Calculated properties

Calculations on a (010)-oriented surface of ZrInAgTe3 [P2_1/m] (8.2-Å-thick slab) with hybrid DFT (HSE06) yield a calculated E_gap of 1.13 eV.
Calculations on the (10-10) surface of Co5Pd [P-3m1] (13.1 Å film) with hybrid DFT (HSE06) (remark: doubtful: the cells may be in different spin or electronic states, so their differences needn't come from the stated change) yield a density of states within about 0.2 eV of the Fermi energy of 0.200 states/eV per atom, a spin polarisation in the vicinity of the Fermi level of -1.17 % and a highest spin moment of any atom of 2.405 Bohr magnetons.
With hybrid DFT (HSE06), we obtain for a (010)-oriented surface of HgNaSe [C2/m] (5.4-Å-thick slab) a mean nearest-neighbor separation of 2.591 Å, an extent of the slab's atomic coordinates along the surface normal of 2.647 Å and a shortest interatomic distance of 2.468 Å.
Calculations on Ta incorporated on the As sublattice in β-As2Te3 (site fraction 1/14) with HISS yield a calculated maximum gap around the Fermi energy of 0.340 eV, a calculated energy separation between the highest filled and lowest empty states of 0.000 eV, a net μ_spin per cell of 2 Bohr magnetons and a highest spin moment of any atom of 1.050 Bohr magnetons. Experimentally, undoped As2Te3 (C2/m) has a band gap of 0.43 eV.
With MS-PBEl, we obtain for In2SeS4 [C2/m] a m_h* (harmonic average over directions) of 1.182 m_0.
Calculations on the (11-20) surface of LiNbO2 [R3m] (5.8 Å film) with hybrid DFT (HSE06) yield an ionisation energy of 3.15 eV.
With LC-ωPBE, we obtain for As substituting for O in rhombohedral LaAlO3 [R-3c] (1 in 24) (remark: doubtful) a calculated maximum gap around the Fermi energy of 6.202 eV. Measurements on undoped LaAlO3 (perovskite, R-3c) find a band gap of 5.6 eV.
Calculations on SrCaZr2O6 [Pmn21] with DFT (LDA) (remark: doubtful) yield a m_h* (harmonic average over directions) of 4.317 m_0.
With TASK, we obtain for MgCaBaTe3 [Cmcm] a calculated maximum gap around the Fermi energy of 2.783 eV and a calculated energy separation between the highest filled and lowest empty states of 2.783 eV.
With hybrid DFT (HSE06), we obtain for a neutral Sb-on-Sr antisite in Sr2ScSbO6 [I4/m] (30-atom cell) a calculated maximum gap around the Fermi energy of 2.409 eV, a calculated energy separation between the highest filled and lowest empty states of 1.195 eV, a net μ_spin per cell of 1 Bohr magnetons and a highest spin moment of any atom of 0.235 Bohr magnetons.
Calculations on Ni incorporated on the Nb sublattice in 2H-NbS2 (site fraction 1/8) with optPBE-vdW (remark: doubtful: the cells may differ in a second way, such as a distortion that only some of them made, so their differences needn't come from the stated change) yield a density of states within about 0.4 eV of the Fermi energy of 0.570 states/eV per atom.
With DFT (PBEsol), we obtain for the (100) surface of IrF4 [Fdd2] (14.0 Å film) (remark: doubtful) a highest spin moment of any atom of 1.324 Bohr magnetons.
With r2SCAN+D3(BJ)-ATM+SOC, we obtain for Na incorporated on the Nb sublattice in NbS [P-3m1] (site fraction 1/18) a density of states within about 0.4 eV of the Fermi energy of 0.546 states/eV per atom.
Calculations on Pt incorporated on the Ni sublattice in Al5NiTi [P4/mmm] (site fraction 1/4) with HISS yield a density of states within about 0.4 eV of the Fermi energy of 0.325 states/eV per atom.
With HSE06+D3(BJ), we obtain for Se incorporated on the Br sublattice in ZrIBr2 [Cmcm] (site fraction 1/16) a density of states within about 0.4 eV of the Fermi energy of 0.081 states/eV per atom.
With hybrid DFT (HSE06), we obtain for Cd incorporated on the Au sublattice in AuVTi2 [P4/mmm] (site fraction 1/8) a substitution energy of 1.09 eV.
With HISS, we obtain for a (010)-oriented surface of Rb2HOBr [P2_1/m] (8.8-Å-thick slab) a calculated E_gap of 5.33 eV.
With PBEsol+DMFT, we obtain for a (10-11)-oriented surface of D019 Fe3Ge (9.0-Å-thick slab) a largest long-lived d-shell local moment in the paramagnetic state of 2.127 Bohr magnetons and a largest unscreened (instantaneous) d-shell local moment of 2.510 Bohr magnetons.
With LDA+SOC, we obtain for the (100) surface of NpAsTe [P4/nmm] (4.1 Å film) a WF of 4.82 eV.
With DFT (r2SCAN), we obtain for a (110)-oriented surface of AlAg2Y3 [P4/mmm] (7.5-Å-thick slab) a density of states within about 0.2 eV of the Fermi energy of 1.022 states/eV per atom.
With MACE-MPA-0 (machine-learned potential), we obtain for a (100)-oriented surface of CuCa2O2Cl2 [I4/mmm] (9.6-Å-thick slab) a surface energy σ of 0.81 J/m².
With hybrid DFT (HSE06), we obtain for a (101)-oriented surface of PdPt4Fe [P4/mmm] (10.6-Å-thick slab) a density of states within about 0.2 eV of the Fermi energy of 0.469 states/eV per atom, a spin polarisation in the vicinity of the Fermi level of -26.94 % and a highest spin moment of any atom of 3.718 Bohr magnetons.
Calculations on PtSbAs [P2_1/c] with HISS yield a density of states within about 0.4 eV of the Fermi energy of 0.101 states/eV per atom.
Calculations on a neutral Co-on-Ni antisite (next to 6 Co, 2 Ni and 4 Ru) in Ru2Co3Ni2 [Cm] (28-atom cell) with DFT (PBEsol) yield an average outward movement of the atoms coordinating the defect site of -0.008 Å and a greatest distance moved by any host atom of 0.026 Å.
Calculations on a (110)-oriented surface of CrSrBaO4 [P2_1/m] (8.0-Å-thick slab) with DFT (r2SCAN) yield a total magnetic moment per atom of 0.29 μ_B/atom.
Calculations on Au4RuSc5 [P4/mmm] with PBEsol+DMFT yield a largest long-lived d-shell local moment in the paramagnetic state of 0.031 Bohr magnetons and a largest unscreened (instantaneous) d-shell local moment of 1.436 Bohr magnetons.
With DFT (LDA), we obtain for a neutral C-site vacancy (next to 3 V and 3 Zr) in V3ZrC4 [R-3m] (32-atom host supercell) a density of states within about 0.4 eV of the Fermi energy of 0.505 states/eV per atom.
Calculations on MoHfGe [Pnma] with HISS+SOC yield a calculated E_gap of 0.00 eV.
With MACE-MPA-0 (machine-learned potential), we obtain for Zr incorporated on the Cu sublattice in 3R-AlCuO2 (site fraction 1/16) a substitution energy of -1.00 eV.
Calculations on Cu4Nb5Si4 [I4/m] with r2SCAN+SOC yield a density of states within about 0.4 eV of the Fermi energy of 0.315 states/eV per atom.
Calculations on a (001)-oriented surface of TiO2 [Pnma] (4.5-Å-thick slab) with DFT (r2SCAN) yield a mean nearest-neighbor separation of 1.855 Å, an extent of the slab's atomic coordinates along the surface normal of 3.242 Å and a shortest interatomic distance of 1.804 Å.
Calculations on a (11-20)-oriented surface of AgCl [R3m] (4.2-Å-thick slab) with hybrid DFT (HSE06) yield an ionisation energy of 7.04 eV. In the lab, AgCl (Fm-3m) shows an ionisation energy of 6 eV (photoemission threshold).